NaLiV₄O₈ [No. 2] / DFT (r2SCAN) / magnetic moment 0.43 μB/atom
NiCu₈Al₃ [No. 119] / DFT (PBEsol) / DOS within ~0.4 eV of E_F 0.347 states/eV per atom
Gd₂CuO₄ [No. 139], +3% biaxial strain in (001), no Poisson relaxation / MACE-MPA-0 (machine-learned potential) / strain energy E_s 28.16 meV/atom / average of the two in-plane principal stresses (tension taken as positive) 10.79 GPa
TaSiC₂ [No. 115] / DFT (PBE) / DOS within ~0.2 eV of E_F 0.526 states/eV per atom / average Fermi velocity 4.043 10⁵ m/s / Drude plasma energy ħω_p averaged over directions 4.604 eV / basal-plane Drude plasma energy ħω_p 4.972 eV / intraband plasma frequency ω_p (E ∥ c) 3.762 eV / directionally averaged resistivity–mean free path product 10.74 10⁻¹⁶ Ω m²
NaCr₂Pd₃ [No. 74] / DFT (PBE) / a 8.439 Å / b-axis length 9.430 Å / c lattice constant 5.484 Å
Pd3Au3Sn2 [Pmm2], -1.6% biaxial strain in the (001) plane / DFT (PBEsol) / mean atomic volume 17.0 A^3/atom
rocksalt BaS [No. 225] / PBE+D3(BJ) / mean atomic volume 33.0 A^3/atom; vs observed: volume = 32.58 Å³/atom (diffraction)
ZrS₂ [No. 29], uniaxial strain ∥ [100]: -1.5% / HSE06@PBE / calculated band-gap energy 1.90 eV; vs observed: unstrained ZrS2 (P-3m1): band gap = 1.82 eV
B2AlP2As [P3m1], +2.4% uniaxial strain along [0001] / PBE+D3 / mean atomic volume 15.4 A^3/atom
ScCu₂InO₄ [No. 164] / hybrid DFT (HSE06) / calculated minimum direct band gap 3.089 eV
SnPtCo₂O₄ [No. 12], (001) biaxial strain, ε = +0.8% / DFT (PBEsol) (remark: doubtful) / strain energy E_s 1.369 meV/atom
NbSiC₂ [No. 156] / PET-OMat-S (machine-learned potential) / bulk modulus B_0 187 GPa
FeSbO₄ [No. 22], (100) biaxial strain, ε = +1.6% / CHGNet 0.3.0 (machine-learned potential) / mean atomic volume 13.3 A^3/atom
HfTa₃Si₄ [No. 25] / SCAN (remark: doubtful: it includes the strain energy of another functional's geometry) / ΔH_f -0.25 eV per atom
InVC₂ [No. 186] / hybrid DFT (HSE06) / calculated band-gap energy 1.10 eV
Pb₂BiTaO₆ [No. 87] / DFT (LDA) / mean atomic volume 14.5 A^3/atom
cubic BAs, (001) biaxial strain, ε = +1% / DFT (PBE) / frequency of the lowest Γ-point optical mode (negative values denote imaginary frequencies) 667.9 1/cm / ε_∞ (isotropic average) 9.940
Cd₂SeTe [No. 156], +3% biaxial strain in (0001), no Poisson relaxation / PET-OMat-S (machine-learned potential) / frequency of the lowest Γ-point optical mode (negative values denote imaginary frequencies) 34.62 1/cm
MgGeN₂ [No. 156], (0001) biaxial strain, ε = -1% / DFT (PBEsol) (remark: doubtful: the gap is so narrow that the bands may be inverted) / orientationally averaged effective hole mass (harmonic average) 0.420 m0
CsCl-type LaAg [Pm-3m] / DFT (r2SCAN) / elastic stiffness coefficient c44 22.84 GPa / Poisson's ratio (Voigt–Reuss–Hill average) 0.343 / longitudinal sound velocity v_l (polycrystalline) 3.314 km/s / transverse wave speed c_T in a polycrystalline solid 1.621 km/s / Debye temperature from elastic constants 179.0 K; vs observed: C44 = 20.9 GPa (270 K, elastic constant measurement), Debye temperature = 125 K (cubic, calorimetric)
InGaZnO4 [R3m], +2% biaxial strain in the (0001) plane / HSEsol / calculated band-gap energy 2.84 eV; vs observed: unstrained InGaZnO4 (R-3m): band gap = 3.27 eV (powder, optical gap)
Ge₅Si₃ [No. 156] / PBE0 / calculated minimum direct band gap 1.715 eV
InTe, sheet, +0.5% uniaxial strain in its plane, at right angles to a shortest lattice vector / AM05 / ionization potential 5.30 eV
zincblende SnGe / DFT (PBE) / transverse wave speed c_T in a polycrystalline solid 2.343 km/s / Debye temperature from elastic constants 248.9 K